{"compound": "Cu₅NiAl₂", "space_group": "Pn3̄m", "method": "PET-OMat-S (machine-learned potential)", "shear modulus (VRH average) [GPa]": 39.24, "VRH Young's modulus [GPa]": 107.8, "ω_max(Γ) of the simulation cell [cm-1]": 315.1, "ΔH_mix relative to Cu₃Al (Fm3̄m) and Ni₃Al (Fm3̄m) [meV atom⁻¹]": -13.62}
{"compound": "HfTiNb₄Mn₂P₄", "space_group": "Pm", "method": "MACE-MPA-0 (machine-learned potential)", "shear modulus (VRH average) [GPa]": 77.48, "VRH Young's modulus [GPa]": 201.3, "ω_max(Γ) of the simulation cell [cm-1]": 443.7, "ΔH_mix relative to HfNb₂MnP₂ (Pmn21) and TiNb₂MnP₂ (Pmn21) [meV atom⁻¹]": -0.665, "Poisson's ratio (Hill)": 0.299, "isotropic aggregate VP [km/s]": 5.864}
{"compound": "Cd₂Zn₂SnGe₃O₁₂", "space_group": "R3", "method": "MACE-MPA-0 (machine-learned potential)", "shear modulus (VRH average) [GPa]": 32.08, "VRH Young's modulus [GPa]": 85.44, "elastic stiffness c11 [GPa]": 246.5, "elastic stiffness c12 [GPa]": 105.8, "elastic stiffness c13 [GPa]": 20.35, "elastic stiffness c33 [GPa]": 96.01}
{"compound": "Ta3W4Mo", "space_group": "Pmm2", "method": "PET-OMat-S (machine-learned potential)", "shear modulus (VRH average) [GPa]": 88.72, "VRH Young's modulus [GPa]": 237.0, "Poisson's ratio (Hill)": 0.336}
{"compound": "ZnCdTi₂O₆", "space_group": "R3", "method": "SevenNet-0 (machine-learned potential)", "shear modulus (VRH average) [GPa]": 43.92, "VRH Young's modulus [GPa]": 120.2, "ω_max(Γ) of the simulation cell [cm-1]": 679.3, "ΔH_mix relative to ZnTiO₃ (R3̄) and CdTiO₃ (R3̄) [meV atom⁻¹]": 8.448, "Poisson's ratio (Hill)": 0.369, "isotropic aggregate VP [km/s]": 6.277}
{"compound": "W₁₄TaMo", "space_group": "I4̄2m", "method": "PET-OMAD-S (machine-learned potential)", "shear modulus (VRH average) [GPa]": 125.4, "VRH Young's modulus [GPa]": 329.4, "ω_max(Γ) of the simulation cell [cm-1]": 271.9, "ΔH_mix relative to W₇Mo (P4̄m2) and W₇Ta (P4̄m2) [meV atom⁻¹]": 0.280}
{"compound": "Cd₂Hg₂MgZn₃Se₈", "space_group": "Cm", "method": "PET-MAD-S 1.6 (machine-learned potential)", "shear modulus (VRH average) [GPa]": 19.50, "VRH Young's modulus [GPa]": 52.00, "ω_max(Γ) of the simulation cell [cm-1]": 289.1, "ΔH_mix relative to CdHgZn₂Se₄ (Pmm2) and CdHgMg₂Se₄ (Pmm2) [meV atom⁻¹]": 2.141}
{"compound": "CuInSe₂", "space_group": "R3m", "lab value": "CuInSe2 (I-42d): shear modulus = 21.81 GPa (polycrystal, 295 K, from pulse-echo speeds of sound); CuInSe2 (chalcopyrite, I-42d): Young's modulus = 68.8 GPa (ultrasound)", "method": "PET-OMat-S (machine-learned potential)", "shear modulus (VRH average) [GPa]": 19.14, "VRH Young's modulus [GPa]": 50.86, "elastic stiffness c11 [GPa]": 86.77, "elastic stiffness c12 [GPa]": 41.60, "elastic stiffness c13 [GPa]": 26.35, "elastic stiffness c33 [GPa]": 85.35}
{"compound": "SnPb₂HgSeTe₃", "space_group": "Pm", "method": "SevenNet-0 (machine-learned potential)", "shear modulus (VRH average) [GPa]": 13.14, "VRH Young's modulus [GPa]": 32.91, "ω_max(Γ) of the simulation cell [cm-1]": 123.1, "ΔH_mix relative to Pb₃HgSeTe₃ (Amm2) and Sn₃HgSeTe₃ (Amm2) [meV atom⁻¹]": 2.386}
{"compound": "EuO", "space_group": "Fm-3m", "lab value": "C11 = 192 GPa (78 K), C12 = 42.5 GPa (78 K), C44 = 54.2 GPa (78 K), ordered moment = 6.9 μB (rock salt, for Eu)", "method": "DFT-PBE", "shear modulus (VRH average) [GPa]": 63.38, "VRH Young's modulus [GPa]": 156.1, "elastic stiffness c11 [GPa]": 198.2, "elastic stiffness c12 [GPa]": 46.24, "elastic stiffness c44 [GPa]": 56.15, "max. atomic spin moment ms [μ_B]": 6.579}
{"compound": "HfTiBN", "space_group": "R3m", "method": "PET-OMat-S (machine-learned potential)", "shear modulus (VRH average) [GPa]": 116.6, "VRH Young's modulus [GPa]": 295.0, "elastic stiffness c11 [GPa]": 337.9, "elastic stiffness c12 [GPa]": 150.4, "elastic stiffness c13 [GPa]": 134.0, "elastic stiffness c33 [GPa]": 372.3}
{"compound": "Al₅N₂P₂As", "space_group": "R3m", "method": "SevenNet-0 (machine-learned potential)", "shear modulus (VRH average) [GPa]": 33.27, "VRH Young's modulus [GPa]": 89.22, "elastic stiffness c11 [GPa]": 114.9, "elastic stiffness c12 [GPa]": 62.40, "elastic stiffness c13 [GPa]": 75.87, "elastic stiffness c33 [GPa]": 235.9}
{"compound": "Si₇C", "space_group": "P4̄3m", "method": "MACE-MPA-0 (machine-learned potential)", "shear modulus (VRH average) [GPa]": 39.17, "VRH Young's modulus [GPa]": 101.2, "ΔE_mix vs. Fd3̄m Si and Fd3̄m C [meV atom⁻¹]": 169.5, "Poisson's ratio (Hill)": 0.293, "empirical-model Hv [GPa]": 5.914, "isotropic aggregate VP [km/s]": 7.312}
{"compound": "In₃PAs₂", "space_group": "Imm2", "method": "PET-OMat-S (machine-learned potential)", "shear modulus (VRH average) [GPa]": 27.68, "VRH Young's modulus [GPa]": 70.31, "ω_max(Γ) of the simulation cell [cm-1]": 291.6, "Poisson's ratio (Hill)": 0.270, "empirical-model Hv [GPa]": 4.179, "isotropic aggregate VP [km/s]": 4.154}
{"compound": "CuGaPCl", "space_group": "I2₁2₁2₁", "method": "SevenNet-l3i5+D3(BJ) (machine-learned potential)", "shear modulus (VRH average) [GPa]": 14.59, "VRH Young's modulus [GPa]": 39.11}
{"compound": "AgCuIn₄", "space_group": "I422", "method": "PET-OMAD-S (machine-learned potential)", "shear modulus (VRH average) [GPa]": 16.68, "VRH Young's modulus [GPa]": 46.14, "elastic stiffness c11 [GPa]": 92.00, "elastic stiffness c12 [GPa]": 49.95, "elastic stiffness c13 [GPa]": 53.86, "elastic stiffness c33 [GPa]": 92.05}
{"compound": "K₅Cl₃Br₂", "space_group": "C2/m", "method": "DFT-PBE", "shear modulus (VRH average) [GPa]": 8.47, "VRH Young's modulus [GPa]": 21.40}
{"compound": "TiTa₂VO₈", "space_group": "P2/m", "method": "PET-OMat-S (machine-learned potential)", "shear modulus (VRH average) [GPa]": 81.40, "VRH Young's modulus [GPa]": 212.0, "ω_max(Γ) of the simulation cell [cm-1]": 777.0, "Poisson's ratio (Hill)": 0.302, "isotropic aggregate VP [km/s]": 6.422, "polycrystalline shear wave velocity [km/s]": 3.419}
{"compound": "alpha-cristobalite GaPO₄", "method": "DFT-PBEsol", "shear modulus (VRH average) [GPa]": 23.67, "VRH Young's modulus [GPa]": 48.57, "Poisson's ratio (Hill)": 0.026, "isotropic aggregate VP [km/s]": 3.902, "polycrystalline shear wave velocity [km/s]": 2.722, "Debye temperature from elastic wave velocities [K]": 363.0}
{"compound": "Hf₃ZrGe₂Si₆", "space_group": "C2", "method": "PET-OMat-S (machine-learned potential)", "shear modulus (VRH average) [GPa]": 84.01, "VRH Young's modulus [GPa]": 205.5, "ω_max(Γ) of the simulation cell [cm-1]": 332.6, "ΔH_mix relative to Hf₂GeSi₃ (C2) and Zr₂GeSi₃ (C2) [meV atom⁻¹]": -0.145}
{"compound": "HfZr2Ti2N5", "space_group": "R3m", "method": "SevenNet-l3i5 (machine-learned potential)", "shear modulus (VRH average) [GPa]": 129.6, "VRH Young's modulus [GPa]": 332.7, "elastic stiffness c11 [GPa]": 416.2, "elastic stiffness c12 [GPa]": 174.9, "elastic stiffness c13 [GPa]": 182.2, "elastic stiffness c33 [GPa]": 395.7}
{"compound": "Hf2TiC3", "space_group": "P2/m", "method": "SevenNet-l3i5 (machine-learned potential)", "shear modulus (VRH average) [GPa]": 177.9, "VRH Young's modulus [GPa]": 426.4}
{"compound": "Ag", "space_group": "Fm3̄m", "lab value": "shear modulus = 30.3 GPa (fcc), Young's modulus = 76 GPa (fcc), C11 = 122 GPa (cubic, single crystal, 298 K, adiabatic), C12 = 93.4 GPa (A1, single crystal, 298 K, adiabatic), C44 = 43.7 GPa (single crystal, 293 K, isothermal), Poisson's ratio = 0.37 (fcc, annealed)", "method": "MACE-MPA-0 (machine-learned potential)", "shear modulus (VRH average) [GPa]": 26.23, "VRH Young's modulus [GPa]": 71.15, "elastic stiffness c11 [GPa]": 100.3, "elastic stiffness c12 [GPa]": 73.51, "elastic stiffness c44 [GPa]": 40.99, "Poisson's ratio (Hill)": 0.356}
{"compound": "In₄Ga₄As₆SbP", "space_group": "Pm", "method": "SevenNet-l3i5 (machine-learned potential)", "shear modulus (VRH average) [GPa]": 24.59, "VRH Young's modulus [GPa]": 63.42, "ω_max(Γ) of the simulation cell [cm-1]": 304.0, "ΔH_mix relative to In₂Ga₂As₃Sb (R3m) and In₂Ga₂As₃P (R3m) [meV atom⁻¹]": -1.392, "Poisson's ratio (Hill)": 0.289, "empirical-model Hv [GPa]": 3.714}